Cu4Ru2NiAl9 (P4mm) by PET-OMat-S (machine-learned potential) → formation energy per atom -0.34 eV/atom
KNbO₃ (#221) by HSE06 → mean atomic volume 12.6 Å^3/atom [experiment: KNbO3 (P4mm): volume = 12.98 Å³/atom (diffraction)]